First-principles data

At the HSE06+D3(BJ) level, Sb4O2S2TeSe [Cm] shows a calculated band gap of 1.25 eV.
According to DFT-PBEsol, Ta$_{2}$ZrN$_{3}$ [P6$_{3}$/mmc] has a bulk modulus of 310 GPa.
At the r2SCAN+SOC level, InGa$_{2}$AlSb$_{4}$ [I$\bar{4}$2m] shows an electron effective mass of 0.03 electron masses.
At the DFT-PBEsol level, TaV3CN3 [P4mm] shows an elastic constant C33 of 542.1 GPa, an elastic constant C44 of 124.6 GPa, a Poisson's ratio (Hill average) of 0.284, a longitudinal speed of sound in a polycrystal of 7.914 km/s, a transverse speed of sound in a polycrystal of 4.350 km/s and an elastic Debye temperature of 689.7 K.
According to AM05, ordered Nb$_{2}$In$_{0.5}$Ga$_{0.5}$ [C2/m] has a volume of 17.9 Å³ per atom.
At the DFT-PBEsol level, Ag$_{3}$VS$_{2}$Se$_{2}$ [Cmm2] shows a transverse speed of sound in a polycrystal of 1.538 km/s and an elastic Debye temperature of 172.7 K.
At the MACE-MPA-0 (machine-learned potential) level, SrCaPbSnO6 [Pc] shows a formation energy of -2.14 eV per atom.
According to DFT-PBEsol, LaCdZnAl$_{2}$ [I$\bar{4}$m2] (remark: without LO-TO splitting) has a highest zone-center phonon of 376 cm⁻¹.
According to rVV10, silicon(IV) sulfide [P2$_{1}$/c] has a volume of 23.1 Å³ per atom. Measurements on SiS2 (I-42d) find a volume of 21.34 Å³/atom (diffraction).
At the DFT-r2SCAN level, Pd$_{2}$Tl$_{3}$ [P$\bar{3}$m1] (-1.6% biaxial strain in the (10-10) plane) shows a density of states within about 0.2 eV of the Fermi level of 0.280 states/eV per atom, an energy relative to the unstrained cell of 3.670 meV/atom and a mean in-plane stress, positive in tension of -1.665 GPa.
At the DFT-PBEsol level, LaNiSiN [P4/nmm] shows an elastic constant C33 of 288.2 GPa, an elastic constant C44 of 78.83 GPa, a Poisson's ratio (Hill average) of 0.297, a longitudinal speed of sound in a polycrystal of 6.065 km/s, a transverse speed of sound in a polycrystal of 3.261 km/s and an elastic Debye temperature of 440.5 K.
At the DFT-r2SCAN level, Rb2SiF2Cl4 [C2/m] shows a mean electronic relative permittivity of 2.338 and a long-wavelength refractive index (mean over directions) of 1.529.
At the DFT-r2SCAN level, Cu$_{2}$SbTe [Amm2] shows a density of states within about 0.2 eV of the Fermi level of 0.380 states/eV per atom, a mean Fermi velocity of 7.886 10⁵ m/s, a Drude plasma energy (mean over directions) of 6.137 eV and a resistivity times mean free path, ρλ (mean over directions) of 12.43 10⁻¹⁶ Ω m².
According to DFT-PBEsol, Hf$_{5}$ZrGa$_{3}$N$_{3}$ [Cm] has a bulk modulus of 165 GPa.
According to DFT-PBEsol, InAu$_{2}$Bi [Pm] (at 8 GPa) (remark: without LO-TO splitting) has a highest zone-center phonon of 148 cm⁻¹.
According to DFT-HSE06, Al$_{3}$BN$_{2}$P$_{2}$ [P$\bar{4}$m2] (+1.6% biaxial strain in the (001) plane) has a strain normal to the (001) plane of -1.729 %.